| crystal | space group | functional | computed band gap [eV] | lab value |
|---|---|---|---|---|
| B3 silver(I) bromide | - | DFT-HSE06 | 2.42 | AgBr (Fm-3m): band gap = 2.5 eV (powder, UV-vis diffuse reflectance) |
| SnTc2O6 | P42/mnm | DFT-HSE06 | 2.57 | - |